First-principles data

crystal & space group & case & measured & theory & remark & result \\
\hline
elpasolite K$_{2}$NaFeF$_{6}$ & - & - & - & HSE06 & - & computed VBM–CBM gap 5.14 eV \\
CuZnSSe & P3m1, no. 156 & +1% (10-10) biaxial strain & - & SevenNet-l3i5 (machine-learned potential) & - & E(ε) − E(0) 1.072 meV per atom; average in-plane stress (σ$_{xx}$ + σ$_{yy}$)/2 (tensile > 0) 0.856 GPa \\
SnGe$_{6}$SeTe$_{6}$ & Cm, no. 8 & uniaxial strain ε = +3% along [100] & - & HSE06@PBE & - & computed E$_{g}$ (direct) 0.697 eV \\
GeSiCSn & Pmm2, no. 25 & at 12 GPa & - & PBEsol & - & DOS within ~0.2 eV of E$_{F}$ 0.231 states/eV per atom; avg. Fermi velocity v$_{F}$ 8.959 10⁵ m/s \\
Ga$_{2}$Al$_{2}$As$_{3}$Bi & Pm, no. 6 & uniaxial ε_[100] = +1%, ε$_{⊥}$ = 0 & - & RPBE & - & E(ε) − E(0) 0.819 meV per atom; uniaxial stress (tension positive) 0.962 GPa \\
Sb8Se6Te5S & - & sheet & - & LDA & doubtful & IP 4.67 eV \\
BaGaBO$_{3}$H$_{2}$ & P6$_{3}$/m, no. 176 & - & - & PBEsol & - & density 4.678 g/cm^3; average nearest-neighbour interatomic distance 1.660 angstrom; length of lattice vector a 5.043 angstrom; cell parameter along the c axis 8.637 angstrom; average distance from the H site to its first coordination shell 1.662 angstrom \\
Al$_{6}$P$_{4}$AsSb & Cm, no. 8 & - & - & SevenNet-0 (machine-learned potential) & - & lowest Γ-point phonon frequency excluding acoustic modes (imaginary reported as negative) 65.21 1/cm \\
orthorhombic NiSi & Pnma, no. 62 & +2% (001) biaxial strain & NiSi (Pnma): highest zone-centre phonon = 398 cm⁻¹ (film, Raman scattering at room temperature) & PET-OMat-S (machine-learned potential) & without LO-TO splitting & top zone-centre optical mode 398 1/cm \\
PtPdSi$_{2}$ & Pmn2$_{1}$, no. 31 & uniaxial ε_[100] = -3%, ε$_{⊥}$ = 0 & - & PBEsol & - & DOS within ~0.2 eV of E$_{F}$ 0.231 states/eV per atom; E(ε) − E(0) 10.42 meV per atom; uniaxial stress (tension positive) -7.675 GPa \\
GeSi$_{5}$C$_{5}$Sn & P3, no. 143 & - & - & PET-OMat-S (machine-learned potential) & - & lowest Γ-point phonon frequency excluding acoustic modes (imaginary reported as negative) 139.2 1/cm \\
ZnS & P6$_{3}$/mmc, no. 194 & - & ZnS (F-43m): formation enthalpy = -206 kJ/mol (298 K, thermochemical tables) & PET-OMAD-S (machine-learned potential) & - & ΔH$_{f}$ -0.54 eV atom⁻¹ \\